First-principles data

Formula; Symmetry; Theory; Mean atomic volume [Å^3/atom]; expt.
Zr2Ni; I4/mcm; PET-OMat-S (machine-learned potential); 18.5; volume 18.32 Å³/atom (diffraction)